Simulation summary

When NiAs-type chromium antimonide is calculated with GGA-PBE, the V/N is 20.5 Å3/atom. Measurements on CrSb (P63/mmc) find a volume of 19.88 Å³/atom (diffraction). When indium monotelluride [Pnnm] is calculated with GGA-PBE, the V/N is 33.6 Å3/atom. Experiment gives InTe (Fm-3m) a volume of 29.22 Å³/atom (diffraction). We ran GGA-PBEsol on Fe$_6$Ge$_6$Zr [P6/mmm] and found that its V/N is 13.1 Å3/atom. In experiments on it, the volume is 13.59 Å³/atom (diffraction). When 4H-germanium is calculated with PET-MAD-S 1.6+D3(BJ) (machine-learned potential), the V/N is 22.7 Å3/atom. When Ge (Fd-3m) is measured, the volume is 22.63 Å³/atom (298 K, diffraction). When MoNi$_4$V [C2/m] is calculated with GGA-PBE, the V/N is 11.9 Å3/atom. When RuSi$_2$ [Fm$\bar{3}$m] is calculated with PET-OMat-S (machine-learned potential), the V/N is 15.3 Å3/atom. We ran MACE-MPA-0 (machine-learned potential) on ordered Zr$_{0.5}$Ti$_{0.5}$O$_2$ [P2$_1$/m] and found that its V/N is 12.2 Å3/atom. We ran PET-OMat-S (machine-learned potential) on ordered Al$_{0.5}$In$_{0.5}$P [P$\bar{4}$m2] and found that its V/N is 23.4 Å3/atom.